FrInO2 (I-42d), -2% uniaxial strain along [100]
functional: r2SCAN meta-GGA
atomic volume: 22 A^3/atom

MgSbO2F (P21/m), +1% uniaxial strain along [001]
functional: DFT-LDA
atomic volume: 13 A^3/atom

PdRhIn2 (Fm-3m)
functional: r2SCAN meta-GGA
atomic volume: 17 A^3/atom

hexagonal Al1 C2 Ge1 Mo4 (P$\bar{6}$m2, No. 187)
functional: PET-MAD-S 1.6 (machine-learned potential)
atomic volume: 13 A^3/atom

tetragonal Co1 Li7 (I4/mmm, No. 139)
functional: r2SCAN meta-GGA
atomic volume: 18 A^3/atom

tetragonal Cd1 Na1 Rb1 Se2 (I$\bar{4}$m2, No. 119)
functional: mBEEF
atomic volume: 30 A^3/atom

orthorhombic Ag1 Cu1 Sn1 Y2 (Amm2, No. 38)
functional: HSE06 hybrid DFT
atomic volume: 23 A^3/atom

trigonal C1 Si6 Sn1 (P3m1, No. 156)
functional: PET-MAD-S 1.6 (machine-learned potential)
atomic volume: 19 A^3/atom

trigonal Mo1 Zr2 (P$\bar{3}$m1, No. 164)
functional: r2SCAN meta-GGA
atomic volume: 20 A^3/atom

Cd3S2Se (Cmc21)
functional: SevenNet-l3i5 (machine-learned potential)
atomic volume: 27 A^3/atom

SrSiO3 (Pm-3m), -1.5% uniaxial strain along [110]
functional: MACE-MPA-0+D3(BJ) (machine-learned potential)
atomic volume: 10 A^3/atom
measured: unstrained SrSiO3 (C2/c): volume 14.92 Å³/atom (293 K, diffraction)

Th2N2Se (P-3m1)
functional: DFT (PBEsol)
atomic volume: 20 A^3/atom

rhombohedral Cd1 Pb1 Se2 (R3m, No. 160)
functional: rVV10
atomic volume: 31 A^3/atom

trigonal Cd5 S5 Se1 Zn1 (P3m1, No. 156)
functional: DFT-LDA
atomic volume: 24 A^3/atom

trigonal Hf2 N6 Ti3 V1 (P$\bar{3}$m1, No. 164)
functional: BEEF-vdW
atomic volume: 10 A^3/atom

orthorhombic Al2 As1 Ga3 Sb4 (Imm2, No. 44)
functional: DFT-LDA
atomic volume: 27 A^3/atom

cubic Ga4 Nb1 Ni4 Ta3 (P$\bar{4}$3m, No. 215)
functional: r2SCAN meta-GGA
atomic volume: 15 A^3/atom

tetragonal Co1 Pt1 Zn1 Zr1 (I$\bar{4}$m2, No. 119)
functional: HSE06 hybrid DFT
atomic volume: 16 A^3/atom

tetragonal Sb1 Y1 Zr1 (P4/nmm, No. 129)
functional: OFR2
atomic volume: 25 A^3/atom

KLiSe (Pnma)
functional: r²SCAN+rVV10
atomic volume: 23 A^3/atom
measured: KLiSe (P4/nmm): volume 24.62 Å³/atom (diffraction)

trigonal Hf1 Pt1 Se6 Zr1 (P3m1, No. 156), (0001) in-plane biaxial strain of -0.5%
functional: rVV10
atomic volume: 25 A^3/atom

rhombohedral Ga1 In1 P1 Sb1 (R3m, No. 160), +2.4% [0001] uniaxial strain
functional: WC
atomic volume: 28 A^3/atom

hexagonal Br1 F2 Rb1 (P6$_{3}$/mmc, No. 194)
functional: r2SCAN meta-GGA
atomic volume: 27 A^3/atom

tetragonal Ag1 In2 La1 Zn1 (I4mm, No. 107)
functional: vdW-DF3-opt1
atomic volume: 23 A^3/atom